DFT results

compound; space group; case; method; V/N [Å3/atom]; experiment
Pt2Al1.5In1.5; P-3m1; statistically disordered mixed crystal; r²SCAN; 18.1; -
monoclinic InBi4S7; Cm; -; r2SCAN+rVV10; 24.7; -
Cu0.75Ag0.25GaTe2; I-42d; statistically disordered mixed crystal; r2SCAN+rVV10; 27.7; -
Rb2TbYO4; P-3m1; -; r²SCAN; 17.2; -
orthorhombic Sn3CdCs2Se8; P212121; -; r2SCAN+rVV10; 33.4; volume = 33.44 Å³/atom (293 K, diffraction)
β-HgS; F-43m; -; r2SCAN+rVV10; 25.6; volume = 25.05 Å³/atom (diffraction)
hexagonal Mo3WSe8; P-6m2; -; r2SCAN+rVV10; 20.6; -
LaTiCrAl20; Fd-3m; random alloy; r²SCAN; 16.7; -
Fe0.5Mn0.5Al6; Cmcm; statistically disordered mixed crystal; r²SCAN; 14.9; -
CaIr0.25Pt0.75O3; Cmcm; statistically disordered mixed crystal; r²SCAN; 11.4; -
BaMo0.25Nb0.75O3; Pm-3m; statistically disordered mixed crystal; r2SCAN+U; 13.9; -
rhombohedral Mn3ZnO7; R-3; -; r2SCAN+U; 10.7; -